| Formula | Space group | System | Method | Remark | Result | measured |
|---|---|---|---|---|---|---|
| cubic lutetium indium carbide (Lu3InC) | Pm-3m | - | PET-OMAD-S (machine-learned potential) | - | compression modulus 89 GPa | - |
| cubic S3 Se1 Sr4 | Pm-3m | - | GGA-PBEsol | - | density 3.967 g/cm3; average nearest-neighbor distance 3.019 Å; lattice parameter a 6.037 Å; average distance d_avg from S to the 6 nearest atoms 3.019 Å; average distance d_avg from Se to the 6 nearest atoms 3.019 Å | - |
| hexagonal mercury gallium oxide (HgGaO2) | P6_3/mmc | - | PET-MAD-S 1.6 (machine-learned potential) | - | V/N 13.0 A^3/atom | - |
| L21-TiNi2Al | - | - | GGA-PBEsol | - | elastic stiffness coefficient c44 105.1 GPa; Poisson's ratio (Hill) 0.324; speed of sound (longitudinal, polycrystalline) 6.530 km/s; vt (polycrystal) 3.332 km/s; elastic Debye temperature θD 480.6 K | Debye temperature 411 K (calorimetric, low-temperature specific heat) |
| antiperovskite CdCNi3 | Pm-3m | - | revPBE | - | V/N 11.8 A^3/atom | - |
| trigonal silver oxide (Ag2O) | P-3m1 | on the lattice of Ti2O | GGA-PBEsol | - | resistivity–mean free path product in the basal plane 9.009 10⁻¹⁶ Ω m²; ρ × λ parallel to the c axis 8.757 10⁻¹⁶ Ω m² | - |
| face-centered cubic Ti | - | +0.8% biaxial strain in the (111) plane | DFT-LDA | - | density of states within about 0.2 eV of the Fermi energy 1.690 states/eV per atom; mean magnitude of the group velocity on the Fermi surface 3.539 10⁵ m/s; intraband plasma frequency ωp (isotropic average) 6.030 eV; intraband plasma energy for polarisation parallel to the basal plane 6.055 eV; c-axis Drude plasma frequency 5.981 eV; direction-averaged resistivity scaling figure of merit (ρ0λ) 5.242 10⁻¹⁶ Ω m² | unstrained Ti (P63/mmc): plasma energy 2.52 eV (Drude fit by eye to infrared optical constants) |
| tetragonal potassium sodium hydride (KNaH2) | P4/mmm | - | PET-OMAD-S (machine-learned potential) | doubtful: the cell and its end members may not have kept one structure | mixing enthalpy with respect to Fm-3m NaH and Fm-3m KH 47.03 meV/atom | - |
| A15 V3Au | Pm-3n | - | PW91 | - | formation energy -0.05 eV/atom | - |
| hcp Y | - | - | AM05 | doubtful | mean magnitude of the group velocity on the Fermi surface 2.662 10⁵ m/s | - |
| monoclinic sodium lithium yttrium sulfide (Na2LiY3S6) | C2/m | - | GGA-PBEsol | - | density 3.321 g/cm3; average nearest-neighbor distance 2.736 Å; lattice parameter a 6.784 Å; unit-cell parameter b 11.75 Å; lattice parameter c 6.810 Å; lattice angle β of the conventional cell 109.4 degrees | - |
| tetragonal indium aluminum phosphide (InAlP2) | P-4m2 | on the lattice of GaAlP2 | GLLB-SC | - | average electron effective mass 0.34 m₀ | - |